Simulation summary

1. Zr₅Ga₃, (101)-oriented film, ca. 7 Å thick, outermost gallium exchanged for silicon: HSE06 DOS within ~0.2 eV of EF 0.674 states/eV per atom
2. In₃Al₂AsSb₄ in C2, neutral In-on-Sb antisite (InSb) (next to 1 Al and 3 In), 30-atom cell, chemical potentials of the pure elements: r2SCAN+D3(BJ)-ATM+SOC (remark: doubtful: it includes the strain energy of another functional's geometry) E_form 1.87 eV
3. Au in Im-3m, (311) surface, 6.4 Å film: r2SCAN+SOC calculated E_gap 0.00 eV; vs experiment: bulk Au (Fm-3m): band gap 0 eV (a metal, no gap)
4. Rh3NiGa2 in P4/mmm, (110) surface, 6.3 Å film: GGA-PBEsol DOS within ~0.2 eV of EF 0.887 states/eV per atom, spin polarization near the Fermi level -22.97 %, largest atomic spin magnetic moment 0.937 μ_B
5. Ge₂C in I4̄m2: GGA-PBEsol E_form 0.54 eV atom⁻¹
6. MgLaSn in P4/nmm, (1 0 0) face, 4.6 Å thick layer: HISS calculated E_gap 0.00 eV
7. fergusonite TbNbO₄, (0 1 0) face, 5.5 Å thick layer: MACE-MPA-0 (machine-learned potential) surface energy γ 1.01 J/m2
8. Ti₂Te₃ in R3̄, neutral vacancy on the Ti sublattice (VTi) (8-fold site), 30-atom supercell: r2SCAN+SOC DOS within ~0.4 eV of EF 0.697 states/eV per atom
9. Ca₃In₁₂Sn in P4/mmm, In-site Tl (TlIn) (site 1 of 5), on 1 of 24 sublattice sites: r²SCAN DOS within ~0.4 eV of EF 0.451 states/eV per atom
10. MgAg₂Cu in I4̄m2, (1 0 0) face, 9.8 Å thick layer: v2-sregTM vacuum work function 4.04 eV
11. Ag₂Cu₇ in C2/m, neutral vacancy on the Cu sublattice (VCu) (next to 4 Ag and 7 Cu), 27-atom supercell: HSE06 DOS within ~0.4 eV of EF 0.238 states/eV per atom
12. PbSe2 in I4/mcm, N substituting for Se, 1 in 16: HSE06 calculated largest energy gap near the Fermi level 0.205 eV, calculated energy gap between occupied and unoccupied states 0.000 eV